First-principles data

moschelite (HgI) (#139), pressurized to 2 GPa
functional: GLLB-SC
computed band gap: 1.58 eV
expt.: HgI (I4/mmm): band gap 2.37 eV (at 300 K, by optical absorption, on a single crystal)

ordered GaSe0.5S0.5 (#160), pressurized to 6 GPa
functional: HSE06@PBE
computed band gap: 1.40 eV